Calculated properties

According to r2SCAN, SiGe in Pmma (at 3 GPa) has a cell volume per atom of 21 Å³/atom.
According to LDA, orthorhombic As1 Ga2 In2 Sb3 in Pmm2 has a cell volume per atom of 29 Å³/atom.
According to LAK, hexagonal Mo1 Ru5 in P-62m has a cell volume per atom of 14 Å³/atom.
Measurements on Cu2ZnSnSe4 (I-42m) find a volume of 22.93 Å³/atom (diffraction). At the PET-MAD-S 1.6 (machine-learned potential) level, tetragonal CZTSe in I-42m shows a cell volume per atom of 23 Å³/atom.